Q: What does r²SCAN give for cadmium mercury sulfide (CdHgS<sub>2</sub>) [Cm] ([100] axis strained uniaxially by +0.5%)?
A: The directional harmonic mean hole mass ⟨1/m<sub>h</sub>*⟩⁻¹ is 0.220 m₀, the E<sub>strain</sub> is 0.070 meV per atom and the uniaxial tensile stress (negative in compression) is 0.232 GPa.

Task: estimate the PBEsol result for scandium aluminum nitride (ScAlN<sub>2</sub>) [P4/mmm].
Answer: formation energy per atom -1.57 eV atom⁻¹

Task: estimate the GW (G₀W₀@PBE) result for zinc-blende barium sulphide.
Answer: calculated electronic band gap 4.04 eV
As measured, BaS (Fm-3m) has an optical gap of 3.88 eV (at an unstated temperature).

Q: What does rSCAN give for potassium sodium lead nitride (KNaPbN<sub>2</sub>) [P-4m2] ([110] axis strained uniaxially by +1.5%) (remark: doubtful)?
A: The DOS near E<sub>F</sub> (about ±0.2 eV) is 0.092 states/eV per atom.

Task: estimate the PBE result for titanium tungsten silicide (TiWSi<sub>4</sub>) [Amm2] (under biaxial strain of +1.6% in the (001) plane).
Answer: distance from titanium to the furthest atom in its first coordination sphere 2.710 angstrom and relative change in the (001) interplanar spacing -1.126 %

Q: What does PBE give for cadmium zinc telluride (Cd<sub>2</sub>ZnTe<sub>3</sub>) [P-3m1]?
A: The DOS near E<sub>F</sub> (about ±0.2 eV) is 0.460 states/eV per atom.

Q: What does PBE give for Ge<sub>2</sub>ZrSnO<sub>6</sub> [Fm-3m]?
A: The cell volume per atom is 13.9 Å³/atom.

Task: estimate the PBEsol result for an atomically thin sheet of tin copper oxide (SnCuO<sub>2</sub>) (+4.5% in-plane uniaxial strain perpendicular to the shortest lattice vector) (remark: doubtful).
Answer: DOS near E<sub>F</sub> (about ±0.2 eV) 0.326 states/eV per atom

Task: estimate the WC result for Zn3SiSe [P3m1].
Answer: DOS near E<sub>F</sub> (about ±0.2 eV) 0.178 states/eV per atom

Task: estimate the r²SCAN result for Bi2Ga2AlN5 [I-4m2].
Answer: cell volume per atom 14.4 Å³/atom

Task: estimate the r²SCAN result for intermetallic Ir<sub>2</sub>Cu<sub>3</sub>Al<sub>3</sub> [C2/m].
Answer: DOS near E<sub>F</sub> (about ±0.2 eV) 0.274 states/eV per atom

Task: estimate the SevenNet-0 (machine-learned potential) result for Cd2HgS3 [I-4m2].
Answer: lowest zone-centre optic mode frequency (negative when imaginary) 25.15 cm^-1